Simulation summary

In the lab, CuAl (C2/m) shows a formation enthalpy of -39.9 kJ/mol (η2). We ran DFT-PBE on η2-CuAl and found that its energy of formation is -0.22 eV per atom.

Experimentally, Tl3TaS4 (I-43m) has a volume of 28.20 Å³/atom (diffraction). When Tl3TaS4 (Pmn21) is calculated with DFT (r2SCAN), the volume is 32.8 Å³ per atom.

When U9Ge2C8 (No. 139) is calculated with DFT-PBE, the largest atomic moment is 2.30 μB, the magnetisation is 0.23 T, the size of the spin polarisation at Fermi level is 24 % and the lead of parallel spins over the best other order is 0.0 meV per magnetic atom.

We ran r²SCAN+rVV10 on francium aluminum chloride (Fr3AlCl6) (No. 167) and found that its volume is 36.7 Å³ per atom.

We ran DFT (r2SCAN) on cesium cobalt hydride (Cs2CoH7) (No. 44) and found that its calculated band gap is 2.97 eV.

Experimentally, KBa2SnS4Cl (phase not stated) has a band gap of 2.3 eV. We ran DFT-PBE on KBa2SnS4Cl (I4/mcm) and found that its calculated band gap is 2.25 eV.

When barium copper oxide (BaCu3O4) (No. 65) is calculated with DFT (r2SCAN), the energy of formation is -1.31 eV per atom.

When Ti6Mn7H2 (C2) (double counting: fixed, kelvin: 600) is calculated with PBEsol+DMFT at 600 K with a fixed double counting, the magnetic ions' share of the states at the poorer edge of the gap by DMFT, taken as 0 if there is no gap or a wide band sets it is 0.0 %.